Task: estimate the DFT-r2SCAN result for NaTaO2 (space group P6_3/mmc, no. 194).
Answer: volume 10.8 Å³ per atom

Task: estimate the perturbation theory for the dielectric response (r²SCAN) result for K2Se3 (space group Cmc2_1, no. 36).
Answer: high-frequency relative permittivity used in polaron modelling 5.77

Q: What does DFT-r2SCAN give for L10 MnIr?
A: The TDDFT absorption depth at 30.4 nm is 17.6 nm, the TDDFT absorption depth at 58.4 nm is 4.4 nm, the TDDFT reflectance at 30.4 nm is 1.19 % and the TDDFT reflectance at 58.4 nm is 27.6 %.

Task: estimate the DFT-r2SCAN result for RhPt (space group P4/mmm, no. 123).
Answer: net magnetic moment μ 0.00 μB per atom

Task: estimate the DFT-r2SCAN result for TiO(SO4) (space group Pnma, no. 62) (window: 120 400).
Answer: position of the strongest Raman peak between 120 and 400 cm⁻¹ 279 cm⁻¹, dS/dΩ of the strongest Raman line within 120–400 cm⁻¹ 729.8 10⁻⁹ per cm and steradian, differential Raman cross-section per unit volume summed over all non-LO lines between 120 and 400 cm⁻¹ 1284.2 10⁻⁹ per cm and steradian, area of the dominant Raman band in the 120–400 cm⁻¹ window normalised to the whole-spectrum area 14 % and maximum zone-center phonon frequency without the nonanalytic correction 1222 cm⁻¹

Task: estimate the optB86b-vdW result for alpha-CuAlCl4.
Answer: mass density 2.72 g/cm³ and ΔE vs. competing phases 14 meV atom⁻¹

Q: What does r²SCAN+rVV10 give for CsPbCl3 (space group P4/mbm, no. 127)?
A: The calculated Eg is 2.55 eV.

Q: What does DFT-r2SCAN give for Li3Th(CN2)3(N3) (space group R-3m)?
A: The formation energy is -0.58 eV/atom.

Q: What does DFT-r2SCAN give for VMnCo3Sn (space group P3m1)?
A: The mass density is 8.65 g/cm³, the ΔE vs. competing phases is -10 meV atom⁻¹, the cohesive energy per atom is 4.37 eV/atom and the density of states at the Fermi level is 0.30 per eV per atom.

Q: What does DFT-r2SCAN give for Mn3As2 (space group Pn-3m)?
A: The largest atomic magnetic moment is 4.00 μB, the magnetisation μ0M is 0.00 T and the energy of the lowest non-ferromagnetic order relative to the ferromagnetic state is -364 meV per magnetic atom.
As measured, Mn3As2 (C2/m) has an ordered moment of 4.48 μB (for Mn, give or take 0.13, the largest of four Mn sites, at 3 K, by neutron diffraction, on a powder) and a saturation moment per atom of 0.1938 μB (magnetometry).

Q: What does DFT-r2SCAN give for AcRu2In2B (space group Cmcm, no. 63)?
A: The formation energy is -0.39 eV/atom.

Q: What does r²SCAN+rVV10 give for K2Cu2SnTe4 (space group Fmm2)?
A: The formation energy is -0.56 eV/atom.

Q: What does r²SCAN+rVV10 give for Li3SrGeN2 (space group P2_1/m, no. 11)?
A: The spin polarization P of the electric current (P < 0 for minority spin) is 0.0 %, the vF is 8.12 10⁵ m/s, the ωp,min over all directions is 0.40 eV, the ρλ figure of merit is 46.3 10⁻¹⁶ Ω m², the best-axis resistivity scaling figure of merit ρ0 × λ is 16.2 10⁻¹⁶ Ω m² and the largest plasma energy ħω_p along any direction is 4.95 eV.

Task: estimate the r²SCAN+rVV10 result for Lu2WMoN6 (space group Pc, no. 7).
Answer: mass density 10.22 g/cm³, ΔE vs. competing phases 28 meV atom⁻¹ and cohesive energy per atom 6.40 eV/atom

Q: What does Boltzmann equation in PET-MAD, on a structure that the potential relaxed and DFT didn't give for Cu2MgTiS4 (space group P-42m, no. 111) (temperature: 300)?
A: The direction-averaged lattice thermal conductivity at 300 K from the phonon BTE with a machine-learning interatomic potential is 5.03 W m-1 K-1, the phonon thermal conductivity in the direction of highest conductivity at 300 K from Boltzmann transport calculations with an ML potential is 5.30 W m-1 K-1, the MLIP-BTE phonon thermal conductivity at 300 K, minimised over all directions is 4.47 W m-1 K-1, the MLIP-based Boltzmann-transport lattice thermal conductivity anisotropy (highest/lowest direction) at 300 K is 1.19, the isotopically pure mean κL at 300 K (MLIP, BTE) is 5.07 W m-1 K-1 and the mean frequency-normalised phonon linewidth at 300 K from MLIP-based Boltzmann transport is 2.7 %.

Q: What does DFT-r2SCAN give for LiHoCu2Cl6 (space group Pmn21)?
A: The dh is 0.7 pC/N, the minimum principal converse piezoelectric coefficient d with the field along the polar axis is -4.3 pC/N, the max. piezoelectric shear coefficient d_shear is 18.5 pC/N and the k²_max (thickness-shear mode) is 3.8 %.

Task: estimate the r²SCAN+rVV10 result for ThO(CO3) (space group Pmm2, no. 25) (remark: without LO-TO splitting).
Answer: ω_max(Γ) 1494 cm⁻¹

Q: What does DFT-r2SCAN give for NiAs-type CuSn?
A: The net magnetic moment μ is 0.00 μB per atom.

Q: What does an independent-particle absorption spectrum (r²SCAN, shifted to HSE06's gap) give for SnP2Se6 (space group R3, no. 146)?
A: The ion-clamped dielectric constant within the independent-particle approximation (IPA) is 9.37 and the calculated offset of the absorption edge above Eg is 0.27 eV.

Q: What does r²SCAN+rVV10 give for Li3YBr6 (space group C2/m)?
A: The volume is 25.6 Å³ per atom.

Task: estimate the DFT-r2SCAN result for PtGaGe (space group F-43m).
Answer: planar-surface αs 35 %, localized surface plasmon resonance quality factor −ε1/ε2 at 800 nm 0.49, reflectivity R(λ = 800 nm) 64 %, luminous transmittance in daylight (10 nm film) 30 % and ΔR between polarizations at 800 nm 0 points

Task: estimate the DFT-HSE06 result for CaNbO3(OH) (space group P2_1, no. 4).
Answer: calculated minimum direct band gap 4.57 eV

Q: What does DFT-r2SCAN give for Ti2AlC MAX phase?
A: The intrinsic resistivity at 300 K is 11.2 micro-ohm cm.
When Ti2AlC (P63/mmc) is measured, the resistivity is 36 μΩ cm (295 K).

Q: What does DFT-r2SCAN give for Lu2(BO3)F3 (space group R32)?
A: The volume is 12.8 Å³ per atom.

Task: estimate the the free ion's multiplets result for Ba2SmTaO6 (space group R-3, no. 148).
Answer: μ_eff (free f ion, 300 K) 1.6 μB

Task: estimate the DD-r²SCANH with spin-orbit coupling result for RbSr(CO3)F (space group P-6m2).
Answer: DD-r2SCANH minimum direct gap minus fundamental gap 0.00 eV

Task: estimate the DFT-r2SCAN result for MgCu2 Laves phase.
Answer: intrinsic resistivity at 300 K 4.7 micro-ohm cm
As measured, it has a resistivity of 5.24 μΩ cm (298 K, printed as conductivity).

Task: estimate the r²SCAN+rVV10 result for Li6Ba2Au (space group P4mm, no. 99).
Answer: mass density 3.26 g/cm³, cohesive energy per atom 2.13 eV/atom and density of states at the Fermi level 0.64 per eV per atom

Task: estimate the DFT-r2SCAN result for α-Sb2O3.
Answer: formation energy -1.41 eV/atom
As measured, it has a formation enthalpy of -344.3 kcal/mol for Sb4O6 (senarmontite, 298 K).

Task: estimate the r²SCAN+rVV10 result for ThSb3 (space group P4/nmm, no. 129).
Answer: volume 29.1 Å³ per atom

Task: estimate the DFT-PBEsol result for CaAu2 (space group I4/mmm, no. 139).
Answer: mass density 11.07 g/cm³ and density of states at the Fermi level 0.46 per eV per atom

Q: What does DFT-r2SCAN give for ordered Hf0.5Ti0.5Nb (space group Fm-3m, no. 225)?
A: The net magnetic moment μ is 0.29 μB per atom.